| Compound | Space group | System | lab value | Theory | Atomic volume [A^3/atom] |
|---|---|---|---|---|---|
| Cs₂AuBiBr₆ | P4/mmm, no. 123 | - | - | DFT-PBEsol | 35.8 |
| TaNbSb2 | Cm | - | - | PET-OMAD-S (machine-learned potential) | 20.7 |
| Al4N3P | P-43m | - | - | r²SCAN+D3(BJ) | 12.5 |
| W2S3Se | P3m1 | at 1.5 GPa | - | PBE+D3(BJ) | 17.5 |
| Ga₆Al₂TeSe₇ | P3m1, no. 156 | - | - | r²SCAN+D3(BJ) | 25.3 |
| α-Ca | - | 1 GPa | Ca (Fm-3m) at ambient pressure: volume = 43.34 Å³/atom (diffraction) | DFT-PBEsol | 38.5 |
| WVO4 | Cmmm | no spin | - | DFT-PBE | 10.6 |
| antifluorite Mg₂Pb | - | - | volume = 26.62 Å³/atom (diffraction) | r²SCAN+SOC | 26.4 |
| Pb₂TiZrO₆ | P4/mmm, no. 123 | - | - | DFT-PBEsol | 13.1 |
| HfSi₃C₂Ge₂ | P3m1, no. 156 | - | - | PET-OMAD-S (machine-learned potential) | 14.6 |
| HfTe₂ | P-3m1, no. 164 | - | - | PBE+D3(BJ) | 28.4 |
| rhombohedral ScCuO₂ | - | 4.5 GPa | ScCuO2 (R-3m) at ambient pressure: volume = 12.75 Å³/atom (diffraction) | rigid-ion Morse (force field) | 12.3 |
| La₂ScAlO₆ | P4/mmm, no. 123 | 2.5 GPa | - | DFT-PBEsol | 11.8 |
| PdCo₂Si₆ | P-3m1, no. 164 | -4.5% (10-10) biaxial strain | - | DFT (LDA) | 12.9 |
| ThCr2Si2-type LaCo₂P₂ | - | - | - | PET-OMat-S (machine-learned potential) | 15.9 |
| full-Heusler Ni₂MnSn | - | - | volume = 13.85 Å³/atom (diffraction) | DFT (r2SCAN) | 13.6 |
| YGa3O6 | R3 | -3% biaxial strain in the (0001) plane | - | MACE-MPA-0 (machine-learned potential) | 10.7 |
| AlMoN₂ | P-3m1, no. 164 | - | - | DFT-PBEsol | 9.1 |
| Hg₂ClI | I4mm, no. 107 | +1% uniaxial strain parallel to [110] | - | SevenNet-0+D3(BJ) (machine-learned potential) | 31.7 |
| TaNbV₂O₁₀ | Pm, no. 6 | - | - | DFT-PBEsol | 12.3 |
| Pb₃SnSTe₃ | P4/mmm, no. 123 | -0.5% (001) biaxial strain | - | SevenNet-l3i5 (machine-learned potential) | 32.5 |
| Al₂BN₃ | P6₃mc, no. 186 | - | - | BLYP | 9.4 |
| TaTiN₂ | Imm2, no. 44 | - | - | DFT-PBE | 10.4 |
| GeSi4 | R-3m | -1% biaxial strain in the (0001) plane | - | Tersoff (force field) | 20.2 |
| Hf5C3Si2 | C2/m | at 3 GPa | - | DFT (LDA) | 14.1 |
| Ge2N2O | C2/m | - | Ge2N2O (Cmc21): volume = 13.68 Å³/atom (diffraction) | DFT-PBE | 10.6 |
| K₂WAgBr₆ | Fm-3m, no. 225 | - | - | DFT-PBEsol | 29.5 |
| TiGeO4 | Cmmm | -1.6% biaxial strain in the (001) plane | - | optB88-vdW | 10.0 |
| KZrPBr₂ | P-6m2, no. 187 | - | - | DFT-PBE | 32.1 |
| NdCoB₂ | Pmn2₁, no. 31 | - | - | DFT-PBE | 12.7 |
| PtCoNiAl | P4mm | - | - | DFT-PBE | 12.6 |
| Cd2SeTe | P-4m2 | - | - | PBE+D3(BJ) | 31.3 |